Calculated properties

formula  symmetry  case  method  remark  result  measured
Pt2Sn3  P6_3/mmc  Ag_Pt, 8.33% Ag  r2SCAN-L  -  D(E) averaged from about 0.4 eV below to about 0.4 eV above EF 0.319 states/eV per atom  -
LaPt2AlSi  P4/nmm  neutral Pt vacancy (4-fold site), 40-atom cell, from the pure elements  PET-OMat-S (machine-learned potential)  -  formation energy 1.66 eV  -
ScAu5  -  slab model of the (010) surface, about 8 Å thick, with Pt for the outermost Au  DFT (PBEsol)  -  D(E) averaged from about 0.2 eV below to about 0.2 eV above EF 0.380 states/eV per atom  -
Ta5Ru  P4/mmm  (110) slab, 4.5 Å film  HSEsol+SOC  -  work function 4.65 eV  -
RaMoF6  R-3m  O_F, 1 in 18  DFT (r2SCAN)  -  total spin moment ms of the cell 5 μ_B; highest spin moment of any atom 1.251 μ_B  -
Mg5HfAu6  P-1  V_Mg[0] (site 3 of 3), 24-atom cell  r2SCAN+rVV10  -  D(E) averaged from about 0.4 eV below to about 0.4 eV above EF 0.368 states/eV per atom  -
Ge4Si5C3  P3m1  Sb substituting for Ge (site 1 of 4), 1 in 12  OFR2  doubtful: it includes the strain energy of another functional's geometry  ΔE_sub 0.71 eV  -
Sc5IrNi4  P4/mmm  (110) slab, 6.6 Å film  hybrid DFT (HSE06)  doubtful: it includes the strain energy of another functional's geometry  surface energy per unit area 1.50 J/m^2  -
Co4NiSi5  P4/m  Ni_Si[0] (8-fold site), 30-atom cell  DFT (PBEsol)  -  D(E) averaged from about 0.4 eV below to about 0.4 eV above EF 0.591 states/eV per atom; total spin moment ms of the cell 0.000 μ_B; highest spin moment of any atom 0.000 μ_B  -
MoIr2Co  Amm2  V_Ir[0] (site 2 of 3), 32-atom cell  DFT (PBEsol)  doubtful: the cells may be in different spin or electronic states, so their differences needn't come from the stated change  spin polarisation in the vicinity of the Fermi level 1.41 %; total spin moment ms of the cell 1.419 μ_B; highest spin moment of any atom 0.630 μ_B  -
TaCo3  P6_3/mmc  (0001) slab, 8.2 Å film  DFT (r2SCAN)  -  mean nearest-neighbour (NN) spacing 2.485 Å; slab thickness d between the centres of the outermost atoms 6.224 Å; minimum interatomic distance 2.452 Å  -
LaScPd6  P4/mmm  Sc_La[0], 32-atom cell  DFT (r2SCAN)  -  D(E) averaged from about 0.4 eV below to about 0.4 eV above EF 0.458 states/eV per atom  -
W8Ru  I4/mmm  -  PET-MAD-S 1.6 (machine-learned potential)  without LO-TO splitting  highest phonon wavenumber at q = 0 (without LO–TO splitting) 225 cm-1  -
Al5B20C2N23  P1  far pair  LAK  doubtful: the moment doesn't fit the electron count, so bands are partly filled on this k-mesh  total spin moment ms of the cell 1.054 μ_B; highest spin moment of any atom 0.328 μ_B  -
Ag5Cu  P4/mmm  neutral Cu vacancy, 24-atom cell, Cu-rich  hybrid DFT (HSE06)  doubtful: it includes the strain energy of another functional's geometry  formation energy 0.50 eV  -
Sc3Ni2In4  P-6  Ga_In (11-fold site), 1 in 12  DFT (r2SCAN)  -  D(E) averaged from about 0.4 eV below to about 0.4 eV above EF 0.373 states/eV per atom  -
CsK2AsO4  I-42m  (100) surface, 9.6 Å film  HSE03  -  calculated band gap Eg 4.10 eV  -
Cd4Sn2Se3S5  Pm  -  DFT (r2SCAN)  -  volume 28.0 A^3/atom  -
MgPd4Sn2  R-3m  -  DFT (r2SCAN)  -  volume 18.0 A^3/atom  -
AgInTe2  Pna2_1  Cd_In, 1 in 8  hybrid DFT (HSE06)  -  calculated largest eigenvalue gap in the neighborhood of the Fermi level 1.002 eV; calculated energy gap between occupied and unoccupied states 0.000 eV  undoped AgInTe2 (chalcopyrite, I-42d): band gap 0.95 eV
MgNi4P2  P4_2/mnm  -  PBEsol+DMFT  -  largest long-lived d-shell local moment in the paramagnetic state 0.056 μ_B; instantaneous d-shell moment (maximum over sites) 0.987 μ_B  -
LaAuO  R-3m  (11-20) slab, 6.1 Å film  r2SCAN+D3(BJ)-ATM  -  electron affinity χ 2.40 eV  -
Fe2GeO5  Cmcm  -  HSE12  -  total magnetic moment per atom 1.25 μB/atom  -
RbGeF2Cl  P2_1/m  (010) slab, 15.0 Å film  HISS  -  ionization potential (IP) 6.94 eV  -
CaCu2As2  P-3m1  Si_As, 1 in 18  vdW-DF2  -  D(E) averaged from about 0.4 eV below to about 0.4 eV above EF 0.636 states/eV per atom  -
Rb2CN2  C2/m  Al_C, 1 in 7  r2SCAN+rVV10  -  calculated largest eigenvalue gap in the neighborhood of the Fermi level 1.879 eV; calculated energy gap between occupied and unoccupied states 0.375 eV  -
YCu2O4  I41/a  Gd substituting for Y, 1 in 4  SevenNet-0 (machine-learned potential)  -  ΔE_sub 0.16 eV  -
Hf3Ge2  P4/mbm  (101) slab, 4.9 Å film  DFT (r2SCAN)  -  calculated band gap Eg 0.00 eV  bulk Hf3Ge2 (P4/mbm): band gap 0 eV (metallic, no gap)
Ti3S  Cmcm  (010) slab, 9.2 Å film  DFT (PBEsol)  -  work function 4.17 eV  -
Nb3W  R-3m  -  OFR2  -  D(E) averaged from about 0.4 eV below to about 0.4 eV above EF 1.151 states/eV per atom  -
A15 V3Si  Pm-3n  Pb_Si, 25% Pb  DFT (PBEsol)  -  D(E) averaged from about 0.4 eV below to about 0.4 eV above EF 1.126 states/eV per atom  -
HgAlGaSe2  C2/m  -  PET-MAD-S 1.6 (machine-learned potential)  -  volume 27.7 A^3/atom  -